Simulation summary

formula & symmetry & case & functional & remark & result & experiment \\
\hline
(010)-oriented BaCoMnGe2 surface & Fdd2 & thickness t = 10.6 Å & SevenNet-0 (machine-learned potential) & - & E_surf 0.83 J m⁻² & - \\
SbSeBr & Pnma & neutral antisite selenium on the bromine sublattice (Se_Br), simulation box of 24 atoms & PBE+D3 & doubtful: the moment doesn't fit the electron count, so bands are partly filled on this k-mesh & calculated maximum bandgap in the neighbourhood of the Fermi energy 1.057 eV; calculated E_LUMO − E_HOMO 0.000 eV & undoped SbSeBr (SbSI type, Pnma): band gap = 1.84 eV \\
CoPt2Ni & Pmmm & - & MACE-MPA-0 (machine-learned potential) & - & lowest zone-centre optic mode frequency (negative when imaginary) 82.28 cm⁻¹ & - \\
metacinnabar (HgS) & - & (110) facet, thickness t = 12.5 Å & HSE03 & - & calculated energy gap 1.06 eV & HgS (F-43m): optical gap = 0.54 eV (film, absorption edge from transmission and reflection) \\
SrCa2PbO & P4/mmm & - & PBE+D3(BJ) & doubtful & G_VRH 43.97 GPa; Young's modulus (Voigt–Reuss–Hill average) 103.0 GPa; polycrystalline Poisson's ratio ν (Hill average) 0.171; longitudinal sound velocity vl (polycrystalline) 4.521 km s⁻¹; transverse wave speed cT in a polycrystalline solid 2.849 km s⁻¹; elastic-constant Debye temperature TD 323.8 K & - \\
Rb2TeBr3Cl3 & Fmm2 & - & DFT (LDA) & - & average Br nearest-neighbor distance 2.673 Å & - \\
hexagonal ReB2 & P6_3/mmc & - & DFT (LDA) & - & average DOS within approximately ±0.4 eV of the Fermi level 0.222 states/eV per atom & - \\
PtNiGeSi & Pmc21 & (010) surface, 11.9 Å film & DFT-PBEsol & - & density of states at the Fermi energy 0.499 states/eV per atom & - \\
3R-MoS2 & R3m & nanosheet, layer count 2 & DFT (LDA) & - & calculated energy gap 1.17 eV & - \\
SnBiSbS4 & R3m & nanosheet, layer count 2 & rev-vdW-DF2 & - & calculated energy gap 0.58 eV & - \\
Sb2S3 & C2/m & sheet, 1 layer & PBE+D3(BJ) & - & cleaving energy 0.31 J m⁻² & - \\
CuAuSn & I4/mmm & (001) surface, 19.4 Å film & DFT (LDA) & - & average DOS within approximately ±0.2 eV of the Fermi level 0.433 states/eV per atom & - \\
Si6Ge5Sn & P3m1 & manganese substituting for silicon (Mn_Si) (site 4 of 6), 1 in every 18 substituted & DFT-PBEsol & - & substitution energy 1.64 eV & - \\
(11-20)-oriented ScCdInO4 surface & R3m & thickness t = 5.2 Å & DFT-PBE & - & calculated minimum direct energy gap 1.346 eV & - \\
(10-10)-oriented TaNbC2 surface & R-3m & thickness t = 3.7 Å & PET-MAD-S 1.6 (machine-learned potential) & - & E_surf 3.02 J m⁻² & - \\
SbAs3P4 & P1 & - & PBE+D3(BJ) & - & E_f 0.08 eV per atom & - \\
WMoSe2Te2 & P-6m2 & antimony substituting for selenium (Sb_Se), 25% Sb doping & rev-vdW-DF2 & doubtful & total magnetization of the cell 0.121 μ_B; max. atomic spin moment ms 0.070 μ_B & - \\
SiO2 & C222_1 & - & MACE-MPA-0+D3(BJ) (machine-learned potential) & - & cell volume per atom 14.8 Å³ per atom & volume = 15.08 Å³/atom (diffraction) \\
Zr3CN2 & P-3m1 & neutral boron in an interstitial position (B_i), 24-site supercell, all Δμ = 0 relative to the elemental phases & PET-MAD-S 1.6 (machine-learned potential) & - & formation enthalpy 3.68 eV & - \\
RbSO2F & P21/m & (001) surface, 13.6 Å film & PBE+D3(BJ) & - & conduction band minimum below the vacuum level 2.19 eV & - \\
(110)-oriented β-Li3Sb surface & - & thickness t = 9.3 Å & DFT-PBE & - & calculated energy gap 0.91 eV & bulk Li3Sb (β, Fm-3m): band gap = 1.25 eV \\
SnGeSi4 & Imm2 & neutral antisite tin on the germanium sublattice (Sn_Ge), 30-site supercell, all Δμ = 0 relative to the elemental phases & DFT-r2SCAN & doubtful: it includes the strain energy of another functional's geometry & formation enthalpy 0.23 eV & - \\
Al2AsN & Cm & - & DFT-PBEsol & - & E_f -0.61 eV per atom & - \\
CrO3 & Ama2 & neutral oxygen vacancy (V_O) (site 2 of 3), O-rich case, periodic cell with 32 atoms & rVV10 & - & formation enthalpy 1.41 eV & - \\